First-principles data

compound	space group	case	experiment	functional	remark	result
monoclinic C₄H₃N₃	#7	-	a = 5.723, b = 3.696, c = 10.244 Å (158 K, on the paper's own axes)	HSE06+D3	doubtful: two programs disagree under rVV10	unit-cell parameter b 3.809 angstrom
monoclinic Ge₂Sn₂TeSSe₂	#8	under 0.5 GPa	-	r2SCAN+rVV10	-	unit-cell parameter b 4.056 angstrom; cell length c 8.707 angstrom; density ρ 5.660 g/cm3; avg. NN distance rNN 2.630 angstrom; minimum first-shell distance around Sn 2.633 angstrom; distance from tin to the furthest atom in its first coordination sphere 3.226 angstrom
orthorhombic C₂H₆O₂S	#63	-	a = 7.129, b = 7.932, c = 7.177 Å (4 K, diffraction, on the paper's own axes)	HSE06+D3	-	unit-cell parameter b 7.927 angstrom; density ρ 1.550 g/cm3; avg. NN distance rNN 1.184 angstrom
triclinic C₂₀H₁₀N₂	#2	-	a = 3.79, b = 12.861, c = 13.503 Å (100 K, X-ray diffraction, on the paper's own axes)	r2SCAN+D3(BJ)	-	unit-cell parameter b 12.67 angstrom; cell length c 13.40 angstrom; density ρ 1.454 g/cm3; avg. NN distance rNN 1.171 angstrom; minimum first-shell distance around H 1.081 angstrom; distance from hydrogen to the furthest atom in its first coordination sphere 1.084 angstrom
orthorhombic ZnAl₅Sr₄	#38	-	-	r²SCAN	doubtful: two programs disagree under PBEsol	unit-cell parameter b 4.554 angstrom; mean bond length between the Zn site and its 3 nearest neighbours 2.603 angstrom
orthorhombic Sb₄N₆Se	#58	-	-	r²SCAN	-	unit-cell parameter b 8.616 angstrom; cell length c 8.123 angstrom; density ρ 4.633 g/cm3; avg. NN distance rNN 2.006 angstrom; minimum first-shell distance around Se 2.537 angstrom; distance from selenium to the furthest atom in its first coordination sphere 2.537 angstrom
orthorhombic SnBaO₂	#59	-	-	r2SCAN+rVV10	-	unit-cell parameter b 6.402 angstrom; cell length c 7.525 angstrom; density ρ 5.053 g/cm3; avg. NN distance rNN 2.150 angstrom
triclinic C₁₀H₁₈Br₂N₄S₂Sn	#2	+1.2% axial strain in the [010] direction	C10H18Br2N4S2Sn (P-1): a = 8.641, b = 7.236, c = 7.337 Å (293 K, X-ray diffraction, on the paper's own axes)	r2SCAN+D3(BJ)	-	unit-cell parameter b 7.339 angstrom; avg. NN distance rNN 1.216 angstrom
monoclinic C₆H₆BrN	#11	-	a = 6.189, b = 6.614, c = 7.835 Å (single crystal, 120 K, single-crystal X-ray diffraction, on the paper's own axes)	r2SCAN+D3(BJ)	doubtful: two programs disagree under rVV10	unit-cell parameter b 6.457 angstrom
triclinic C₉H₆FeO₈	#2	under 1.5 GPa	-	r2SCAN+D3(BJ)	doubtful	unit-cell parameter b 8.623 angstrom; relative volume change -9.761 %
orthorhombic boron nitride	#42	-	-	rVV10	doubtful	unit-cell parameter b 6.692 angstrom
triclinic C₇H₁₀Se₅	#1	-	-	r2SCAN+rVV10	doubtful	unit-cell parameter b 7.056 angstrom; cell length c 7.239 angstrom